Simulation summary

r²SCAN predicts that LaYGe4 (P6/mmm) (2 + 2 superlattice) has a density of states within about 0.4 eV of the Fermi level of 0.496 states/eV per atom. GGA-PBE predicts that tetragonal SnAgPdNi (P4/mmm, #123) (superlattice with a 2 + 2 repeat) has a density of states within about 0.4 eV of the Fermi level of 0.482 states/eV per atom. GGA-PBEsol gives trigonal ordered Ge0.25Si0.75 (P3m1, #156) a density of 3.159 g/cm³, a mean distance to the nearest neighbour of 2.367 Å, a lattice constant a of 3.863 Å, a lattice constant c of 6.380 Å and a mean distance from Ge to its 4 nearest neighbours of 2.388 Å. HSE gives orthorhombic In3NAs2 (Imm2, #44) a theoretical band gap of 0.0 eV. GGA-PBEsol predicts that orthorhombic Al4V2ScHfSb4 (C222, #21) (superlattice with a 1 + 1 repeat) has a density of states within about 0.4 eV of the Fermi level of 0.526 states/eV per atom. PET-OMat-S (machine-learned potential) gives orthorhombic Au2ThEr (Pmma, #51) (superlattice with a 1 + 1 repeat) a bulk modulus of 89 GPa. rev-vdW-DF2 gives monoclinic ordered HfSSe0.5Te0.5 (Cm, #8) a volume of 25 Å³/atom. r²SCAN gives monoclinic Zn3Mg3SSe5 (Cm, #8) (superlattice with a 2 + 2 repeat) a density of 4.044 g/cm³, a mean distance to the nearest neighbour of 2.448 Å, a lattice constant a of 7.034 Å, a lattice constant b of 12.19 Å, a lattice constant c of 13.54 Å and a β of the conventional cell of 99.97 °. GGA-PBE gives tetragonal lead(II) bromide (P42/mnm, #136) a volume of 40 Å³/atom. In experiments on PbBr2 (Pnma), the volume is 30.32 Å³/atom (diffraction). PBE+D3(BJ) predicts that a two-dimensional crystal of ordered InSe0.5S0.5 (bilayer, 180° twist, S on top of Se) (remark: doubtful) has an electron affinity of 4.4 eV. PET-MAD-S 1.6 (machine-learned potential) predicts that tetragonal GaPd2LaSb (P4/nmm, #129) (superlattice with a 1 + 1 repeat) has an elastic constant C11 of 127.8 GPa, an elastic constant C12 of 50.71 GPa, an elastic constant C13 of 76.50 GPa, an elastic constant C33 of 118.0 GPa, an elastic constant C44 of -3.85 GPa and a highest zone-centre vibration of the computed cell of 198.7 cm⁻¹. r²SCAN predicts that trigonal ordered Zn0.5Hg0.5S0.5Te0.5 (P3m1, #156) has a lattice constant a of 4.258 Å, a lattice constant c of 6.946 Å, a density of 6.482 g/cm³, a mean distance to the nearest neighbour of 2.471 Å and a mean distance from Zn to its nearest neighbour of 2.318 Å.